Calculated properties

bismutocolumbite (bismuth niobate) | r2SCAN+rVV10 | mean atomic volume: 13.8 Å³/atom [experimental value: volume 13.83 Å³/atom (diffraction)]
covellite copper(II) sulfide | PBEsol | mean atomic volume: 16.4 Å³/atom [experimental value: volume 16.96 Å³/atom (295 K, diffraction)]
LaB<sub>6</sub> (lanthanum hexaboride) (space group Pm-3m) | PBE0 | mean atomic volume: 10.1 Å³/atom [experimental value: volume 10.26 Å³/atom (diffraction)]
rock salt gadolinium arsenide | r2SCAN0 | mean atomic volume: 25.6 Å³/atom [experimental value: volume 25.08 Å³/atom (diffraction)]